DFT results

Crystal; Symmetry; Case; Functional; Result; experiment
ZnSi₇P₂; I4̄m2, #119; -; r2SCAN meta-GGA; "shear modulus 64 GPa; Young's modulus 156 GPa"; -
In₂Ni₃Fe₃N₂; R3̄m, #166; (0001) slab; r2SCAN meta-GGA; surface energy 1.4 J/m2; -
ZnAgTlSiS₄; I4̄, #82; (301) slab; r²SCAN+rVV10; surface energy 0.4 J/m2; -
Be₂La₂SiO₇; C2/c, #15; -; r2SCAN meta-GGA; net magnetic moment 0.0 μB/atom; -
ScCoLuSbI₂; R3m, #160; -; r²SCAN+rVV10; formation energy -1.0 eV/atom; -
Bi₂S₃ (bismuth sulfide); R3̄m, #166; (0001) slab; r²SCAN+rVV10; surface energy 0.1 J/m2; -
SrCoGe3; I4mm; -; r2SCAN meta-GGA; "density 6.45 g/cm³; energy above competing phases 36 meV/atom; cohesive energy 3.98 eV/atom; states at Fermi level 0.38 per eV per atom"; -
TcIn₂₂Sc₈MgS₄₈; R3, #146; -; r2SCAN meta-GGA; "shear modulus 30 GPa; Young's modulus 80 GPa"; -
Ga3AsS3; R3m; -; HSE06 hybrid DFT; "theoretical least direct gap 1.99 eV; theoretical band gap with spin-orbit coupling 1.97 eV"; -
AcAsS; Pnma; -; r²SCAN+rVV10; volume 26 Å³/atom; -
Sc₈As₄S₃; C2/m, #12; -; r2SCAN meta-GGA; formation energy -1.7 eV/atom; -
InY₃S; Pnma, #62; (102) slab; r²SCAN+rVV10; work function 3.7 eV; -
Nb5Ge3; I4/mcm; interstitial O; MS2; change of the cell's net moment with one O atom added 0.00 μB; -
K2La2Zn13; R-3m; -; r²SCAN+rVV10; volume 20 Å³/atom; -
Ta₂O₅ (tantalum pentoxide); P2/m, #10; -; r2SCAN meta-GGA; volume 13 Å³/atom; Ta2O5 (Pmmm): volume = 12.73 Å³/atom (diffraction)
Sr7PtSn8O24; P4/mmm; -; r²SCANh; energy above competing phases 44 meV/atom; -